Task: estimate the WC result for HfTiAg [P4/nmm, #129].
Answer: calculated bandgap energy 0.00 eV

Q: What does v2-sregTM give for CrCo2Te4 [C2/m, #12] (on the lattice of CrRh2Te4)?
A: The density of electronic states g(E) within roughly 0.2 eV on either side of the Fermi level is 0.410 states/eV per atom, the spin polarisation near the Fermi level is 71.78 % and the largest single-site spin moment (m_max) is 3.125 μ_B.

Experiment gives CaAs (P-62m) a volume of 26.39 Å³/atom (diffraction).
Q: What does PET-MAD-S 1.6 (machine-learned potential) give for zincblende CaAs?
A: The atomic volume is 37.3 Å^3/atom.

Q: What does SCAN+rVV10 give for Cd5Cu [Cmmm, #65] (remark: doubtful: the k-mesh, or the interpolation on it, may be too coarse)?
A: The density of electronic states g(E) within roughly 0.2 eV on either side of the Fermi level is 0.344 states/eV per atom.

Q: What does GFN1-xTB (tight binding) give for In4Al2P5As [P3m1] (+1.6% biaxial strain in the (0001) plane)?
A: The ΔE vs. the undeformed cell is 4.471 meV/atom and the average in-plane stress (σ_xx + σ_yy)/2 (tensile > 0) is 1.786 GPa.

Task: estimate the rVV10 result for C16H4F10N4 [P-1] (remark: doubtful).
Answer: hole effective mass m_h* harmonically averaged over directions 2.795 m₀

Q: What does HSE12s give for BeCu2GeS4 [I-4, #82] (-0.5% biaxial strain in the (001) plane)?
A: The photon energy at which the absorption coefficient reaches 10 μm⁻¹ is 3.221 eV, the reflectance at 589 nm is 21.71 %, the refractive index n (λ = 589 nm) is 2.745, the imaginary refractive index (589 nm) is 0.000, the refractive index n (λ = 193 nm) is 2.850 and the imaginary refractive index (193 nm) is 1.119.

Q: What does MACE-MPA-0+D3(BJ) (machine-learned potential) give for C10H8N2S [P-1, #2] (at 4.5 GPa) (remark: doubtful: it relaxed to a cell whose proportions differ from the given one's by over 8%)?
A: The softest optical mode frequency at q = 0 (negative if unstable) is 76.56 cm^-1.

Q: What does r2SCAN+D3(BJ) give for NbMo3S7Se [P3m1, #156]?
A: The atomic volume is 18.6 Å^3/atom.

Task: estimate the WC result for CoNiP [P4/nmm, #129] (+1.5% biaxial strain in the (100) plane).
Answer: atomic volume 10.8 Å^3/atom

Q: What does DFT-LDA give for HfZrIr2Co2Tl2 [P-4m2]?
A: The net magnetization is 0.23 Bohr magnetons per atom.

In experiments on unstrained Ni3Al (Pm-3m), the density is 7.41 g/cm³.
Task: estimate the GGA-PBEsol result for gamma′-Ni3Al [Pm-3m] (-2% biaxial strain in the (001) plane).
Answer: crystal density 7.864 g/cm³, mean nearest-neighbour (NN) spacing 2.439 angstrom, shortest Al–X distance (X in the first shell) 2.439 angstrom, longest Al–neighbour distance in the first coordination sphere 2.495 angstrom and relative change in the (001) interplanar spacing 2.448 %

Q: What does HSE06+D3 give for Sb2Ga2SSe5 [Cm, #8] (+0.75% uniaxial strain along [001])?
A: The calculated bandgap energy is 0.85 eV.

Q: What does HSE give for a sheet of CdI2?
A: The ionization potential is 7.24 eV.

Task: estimate the vdW-DF result for LiRuS3 [R-3, #148] (remark: doubtful: it includes the strain energy of another functional's geometry).
Answer: formation energy -0.62 eV atom⁻¹

Q: What does PET-OMat-S (machine-learned potential) give for K2CrCl2Br2 [I4/mmm, #139]?
A: The bulk modulus B is 20 GPa.